DFT results

- CsTaNbS4 (space group P2_1/m, No. 11), (101) surface plane: r2SCAN meta-GGA surface energy per unit area 0.32 J m-2
- ThNI (space group P4/nmm): r2SCAN+rVV10 density 7.92 g/cm^3, formation energy with respect to competing phases -370 meV per atom, cohesive energy 6.26 eV per atom
- Sc6Pt2Be (space group P-62m): r2SCAN meta-GGA calculated band-gap energy 0.00 eV
- NV⁻ in 3C-SiC with side Sn+Sn+Sn at (−1, −1, +2)% strain: ΔSCF r2SCAN E_ZPL 1.267 eV
- ⅓ Cl + ⅓ F + ⅓ H on Si(111) at +3% strain: LDA grafting reaction energy -0.523 eV per site, ionization energy 5.63 eV
- Ti3As2S6 (space group R-3m, No. 166), (0001) surface plane, another cut: r2SCAN+rVV10 surface energy per unit area 0.18 J m-2
- SnTe3O8 (space group Ia-3, No. 206): r2SCAN meta-GGA average volume per atom 14.9 A^3/atom [experiment: volume 14.42 Å³/atom (diffraction)]
- LaRu2Si2 (space group I4/mmm, No. 139): r2SCAN meta-GGA magnetization M 0.00 μB/atom